Simulation summary

Crystal & Space group & Case & Functional & Remark & Result & experiment \\
\hline
monoclinic ZrTa$_{2}$C$_{3}$ & P2$_{1}$/m & (100) slab, 16.6-Å-thick slab & r²SCAN+D3(BJ)-ATM & - & density of states within about 0.2 eV of the Fermi level 0.285 states/eV per atom & - \\
trigonal Li$_{2}$ZrF$_{6}$ & - & (10$\bar{1}$0) slab, 8.6-Å-thick slab & LDA & doubtful: it includes the strain energy of another functional's geometry & surface energy 0.54 J/m² & - \\
W & - & - & GGA-PBEsol & - & volume 15.7 Å³ per atom & volume 15.85 Å³/atom (diffraction) \\
monoclinic TiNbAl$_{6}$ & C2/m & Ga$_{\mathrm{Al}}$ defect (next to 8 Al, 1 Nb and 3 Ti), 1 of 18 replaced & GGA-PBEsol & - & substitution energy -0.01 eV & - \\
Ga3Al2BAsSb5 & Cm & - & LDA & - & formation energy -0.01 eV per atom & - \\
rhombohedral Li$_{2}$O & R$\bar{3}$m & Zn$_{\mathrm{Li}}$ defect, +1.6% biaxial strain in the (111) plane, 1/16 doping & PBEsol+D3(BJ) & doubtful: it includes the strain energy of another functional's geometry & substitution energy 4.08 eV & - \\
rhombohedral TiSSe & R3m & freestanding sheet, layer number N = 1 & LDA & - & calculated band gap 0.40 eV & - \\
orthorhombic K$_{2}$Na$_{2}$AsCl & Pmn2$_{1}$ & - & GGA-PBEsol & - & bulk modulus 13 GPa & - \\
tetragonal Cu$_{2}$CdO$_{4}$ & I4$_{1}$/amd & neutral V$_{\mathrm{Cu}}$ defect, 28-atom cell, μ$_{i}$ = μ$_{i}$(pure element) & SevenNet-0 (machine-learned potential) & - & formation energy 3.84 eV & - \\
monoclinic HfVO$_{4}$ & P2$_{1}$/c & - & r²SCAN & doubtful: it includes the strain energy of another functional's geometry & formation energy -3.11 eV per atom & - \\
BeZnO2 & I-42d & - & GGA-PBE & - & volume 9.3 Å³ per atom & - \\
CdZnTe2 & R3m & neutral Cd-on-Te antisite (next to 1 Cd and 3 Zn), 28-atom cell, from the pure elements & GGA-PBE & - & formation energy 3.11 eV & - \\
Cd1 O6 Ti2 Zn1 & R3, #146 & - & HSE06+D3(BJ)-ATM & doubtful: it includes the strain energy of another functional's geometry & energy of mixing from ZnTiO3 and CdTiO3 in the R-3 structure 9.068 meV/atom & - \\
wurtzite InN & P63mc & (11-20) surface, 7.2 Å film & GGA-PBE & - & electron affinity 4.82 eV & InN (P63mc): electron affinity 5.8 eV (approximate value) \\
4H-Ge & P6$_{3}$/mmc & neutral V$_{\mathrm{Ge}}$ defect (site 2 of 2), 32-atom cell, μ$_{i}$ = μ$_{i}$(pure element) & r²SCAN & - & formation energy 2.54 eV & - \\
cotunnite-type PbF$_{2}$ & - & (010) slab, 7.7-Å-thick slab & PBE+rVV10L & - & ionization potential 6.58 eV & - \\